Computed values

r2SCAN+rVV10 gives LiBaN (Pnma) a shear elastic modulus of 11 GPa and an elastic modulus (E) of 30 GPa.
r2SCAN+rVV10 predicts that rhombohedral zinc phosphorus triselenide (Zn2P2Se6) (R-3, No. 148) has a magnetic moment of 0.00 μB per atom.
r2SCAN+rVV10 predicts that cubic Ba4HfBi4 (P-43n, No. 218) has a calculated bandgap energy of 1.20 eV.
DFT (r2SCAN) gives hexagonal YNbN2 (P63/mmc, No. 194) an average sound velocity v_m of 5.35 km/s, a max. P-wave velocity V_P over all directions of 8.56 km/s, a min. single-crystal sound speed (all directions) of 4.65 km/s, an acoustic impedance Z (polycrystal) of 58.0 MRayl and a κ_min (Cahill, 300 K) of 1.40 W/m·K.
DFT (r2SCAN) gives orthorhombic Ca5In2P6 (Pbam, No. 55) a B_0 of 58 GPa.
DFT (r2SCAN) predicts that monoclinic Ba2RhCd (P21/m, No. 11) has a shear elastic modulus of 8 GPa and an elastic modulus (E) of 21 GPa.
Boltzmann equation in r2SCAN predicts that Mg2W3O8 (Cm) has a coherence fraction κ_C/(κ_P + κ_C) at 300 K from r2SCAN BTE calculations of 2.00 %, a r2SCAN Boltzmann-transport lattice thermal conductivity anisotropy (highest/lowest direction) at 300 K of 2.69, a r2SCAN BTE phonon thermal conductivity κ_ph in the direction of poorest heat conduction at 300 K of 7.19 W/m·K, a mean relative phonon linewidth at 300 K (BTE, r2SCAN) of 1.20 % and an isotropic average of the lattice thermal conductivity at 300 K at the r2SCAN level of 14.1 W/m·K.
DFT (r2SCAN) gives rhombohedral AgZn2Al (R3m, No. 160) a magnetic moment of 0.00 μB per atom.
r2SCAN+rVV10 gives Ga2Se5 (I4/m) a mass density of 5.21 g/cm^3, an energy relative to competing phases of 39 meV atom⁻¹ and a cohesion energy of 3.25 eV atom⁻¹.
DFT (r2SCAN) gives tetragonal AgCdGaSiP2S2 (P-421m, No. 113) a formation energy per atom of -0.48 eV atom⁻¹.
Experimentally, LaAlO3 (R-3c) has a thermal conductivity of 11.5 W/(m K) (295 K, dc heated bar). hybrid DFT (HSE06) gives rhombohedral lanthanum aluminate (temperature: 300) a HSE06 BTE lattice thermal conductivity κ_L in the best-conducting direction at 300 K of 10.42 W/m·K, a HSE06-BTE average κ_lat at 300 K with no isotope scattering of 8.90 W/m·K, a fraction of the scattering of heat-carrying phonons arising from four-phonon (4ph) processes in an HSE06 Boltzmann transport calculation at 300 K of 11.0 %, a HSE06 BTE mean free path Λ_50 at 50% thermal conductivity accumulation at 300 K of 3.9 nm, a κ_L along a at 300 K (HSE06, BTE) of 8.13 W/m·K and a lattice thermal conductivity along the b axis at 300 K from the Boltzmann transport equation with HSE06 of 8.13 W/m·K.
DFT (r2SCAN) gives the (010) surface of Nd3WCr2B12 (Cmmm) a surface energy γ of 2.36 J m⁻².
DFT (r2SCAN) gives hexagonal LiAgV2Te3 (P63mc, No. 186) a magnetic moment of 0.00 μB per atom.
r2SCAN+U gives rhombohedral nickel(III) sulfate (Ni2(SO4)3) (R-3, No. 148) (remark: without scattering by spins) a BTE-calculated LTC along the a axis at 300 K using r2SCAN+U of 2.38 W/m·K, a lattice thermal conductivity along the b axis at 300 K (BTE, r2SCAN+U) of 2.38 W/m·K, a κ_ph ∥ c (300 K, BTE, r2SCAN with Hubbard U) of 2.08 W/m·K, a maximum directional κ_L at 300 K from the r2SCAN+U phonon Boltzmann transport equation of 2.38 W/m·K and an average lattice thermal conductivity of the isotopically pure crystal at 300 K (BTE, r2SCAN+U) of 2.29 W/m·K.
r2SCAN+rVV10 gives orthorhombic Cs2CdGeTe4(021) surface (Fddd, No. 70) a surface energy γ of 0.24 J m⁻².
optB86b-vdW gives trigonal Al2Ge (P-3m1, No. 164) a formation energy per atom of 0.12 eV atom⁻¹.